Computed values

With HSE, we obtain for Al2CaO4 in P21/m a volume per atom of 10.3 A^3/atom. As measured, Al2CaO4 (P21/c) has a volume of 12.76 Å³/atom (diffraction).